Calculations on EuNi2Pt3 in P6/mmm with r²SCAN yield a mean atomic volume of 16.7 Å^3/atom.
With r²SCAN, we obtain for monoclinic strontium lanthanum osmium oxide (Sr2LaOsO6) in P21/c a mean atomic volume of 14.8 Å^3/atom.
Calculations on Y5Si3 in P63/mcm with r²SCAN yield a mean atomic volume of 24.8 Å^3/atom.
Calculations on cubic caesium hexafluorophosphate in Pa-3 with r2SCAN0 yield a computed direct gap Eg^dir of 11.54 eV, a crystal density of 3.47 g/cc and an energy relative to competing phases of -246 meV per atom.
With r²SCAN, we obtain for tetragonal yttrium scandium hydride (YSc2H6) in I4/mmm an energy required to liberate one H2 molecule of 2.25 eV per molecule and a first-step weight loss due to H2 release of 2.18 %.
With GGA-PBE, we obtain for orthorhombic barium copper vanadium sulfide (BaCuVS4) in Ama2 a magnetic moment per atom of 0.00 μB per atom.
With GGA-PBEsol, we obtain for monoclinic barium molybdenum fluoride (BaMoF5) in C2/c a magnetic moment per atom of 0.00 μB per atom.
With r²SCAN, we obtain for hexagonal caesium auride in P63/mmc a mean atomic volume of 40.0 Å^3/atom. Experimentally, CsAu (Pm-3m) has a volume of 38.71 Å³/atom (diffraction).
Calculations on hexagonal lithium zinc antimonide in P63mc with r2SCANh yield an enthalpy of formation of -0.48 eV per atom.
With HSE, we obtain for sulvanite-type copper vanadium telluride a computed direct gap Eg^dir of 1.35 eV.
Calculations on tetragonal calcium nickel germanide (CaNi4Ge2) in I4/mcm with r²SCAN yield an enthalpy of formation of -0.39 eV per atom.
With HSE06+D3, we obtain for cubic lead platinum sulfide (PbPtS) in P213 an enthalpy of formation of -0.47 eV per atom.